Simulation summary

Formula & Symmetry & System & Functional & Remark & Result & expt. \\
\hline
O5Ta2 & Cmmm & (0 1 0) facet, 13.1 Å thin film & PBE+rVV10L & - & ionization potential (IP) 5.62 eV & - \\
C2K2Pd & P-3m1 & - & DFT (LDA) & - & calculated largest eigenvalue gap in the neighborhood of the Fermi level 1.343 eV; calculated highest occupied to lowest unoccupied eigenvalue gap 1.343 eV & optical gap 2.55 eV (at the absorption edge's inflection point, at an unstated temperature, by diffuse reflectance, on a powder) \\
NbO & Pm-3m & neutral missing O atom (v_O), 24-atom host supercell & DFT-PBEsol & - & DOS within ~0.4 eV of EF 0.408 states/eV per atom & - \\
Cs4PdPtC4 & P-3m1 & Ba substituting for Cs (15-fold site), 25% Ba & DFT-PBE & doubtful: the moment doesn't fit the electron count, so bands are partly filled on this k-mesh & total spin moment ms of the cell 0.767 μB; largest local spin magnetic moment μ_spin 0.045 μB & - \\
As4Ba3Zn2 & C2/m & (0 1 0) facet, 4.5 Å thin film & PET-OMat-S+D3(BJ) (machine-learned potential) & - & specific surface energy 0.72 J m-2 & - \\
ilmenite-type MgO3Si & - & - & DFT-PBE & - & calculated minimum vertical band gap 6.580 eV & MgO3Si (enstatite, Pbca): band gap 8.8 eV (300 K, normal-incidence specular reflectance) \\
Sn2Si3CGe4 & Imm2 & (010) surface, 7.9 Å film & DFT-PBEsol & - & calculated energy gap 0.00 eV & - \\
Br3CuRb & Pbcn & - & DFT (LDA) & not the ground state; doubtful: it includes the strain energy of another functional's geometry & heat of formation -1.18 eV/atom & - \\